When CsNbF6 (R-3) is measured, the volume is 18.22 Å³/atom (diffraction). We ran PBE on cesium hexafluoroniobate (CsNbF6) (R3m) and found that its cell volume per atom is 37.9 Å³ per atom.

When Hg5W3S6 (P31m) is calculated with HSE06, the calculated band-gap energy is 0.00 eV.

Experiment gives AgIO3 (Pca21) a band gap of 3.4 eV (approximate value). We ran r2SCAN on silver iodate (AgIO3) (I4/m) and found that its calculated minimum vertical gap between the valence and conduction bands is 1.80 eV.

Experimentally, Lu2Te4O11 (C2/c) has a volume of 13.98 Å³/atom (293 K, diffraction). When Lu2Te4O11 (C2/c) is calculated with r2SCAN, the cell volume per atom is 14.1 Å³ per atom.

When LaNiIn (P-62m) is calculated with the RPA on formation and cohesion (on PBEsol's orbitals) (remark: from fcc In), the compound formation energy from RPA total energies is -0.46 eV per atom.

We ran r2SCAN on Li5EuPb2 (P4/mmm) and found that its highest magnetic moment on any atom is 6.86 μB, its spontaneous magnetization is 0.00 T, its Fermi-level spin polarization magnitude is 0.0 % and its min(E_non-FM) − EFM is -40 meV per magnetic atom.

We ran r2SCAN on Ag2TiIn (I4/mmm) and found that its cell volume per atom is 18.2 Å³ per atom.

When Ba3Er4O9 (R3) is calculated with HSE06, the ΔHf is -3.34 eV per atom.

We ran r2SCAN on Hf2ZrV3Al3 (R-3m) and found that its ρ is 7.32 g/cm3, its cohesion energy is 5.11 eV per atom and its DOS at the Fermi level is 0.80 per eV per atom.

When Ti2Mn3Ge3O (P63/mcm) (double counting: fixed, kelvin: 600) is calculated with PBEsol+DMFT at 600 K with a fixed double counting, paramagnetic, the Eg (DMFT, paramagnetic) is 0.0 eV, the largest long-lived local moment along one axis in paramagnetic DMFT is 3.8 μB and the maximum root-mean-square z component of the instantaneous local moment in DMFT is 3.90 μB.

When CoNi2Ge3 (P63/mmc) is calculated with r2SCAN, the cell volume per atom is 13.6 Å³ per atom.

When Na2CrO4 (Cmcm) is measured, the volume is 13.84 Å³/atom (diffraction). When disodium chromate (Na2CrO4) (Fd-3m) is calculated with PBE+U, the cell volume per atom is 13.0 Å³ per atom.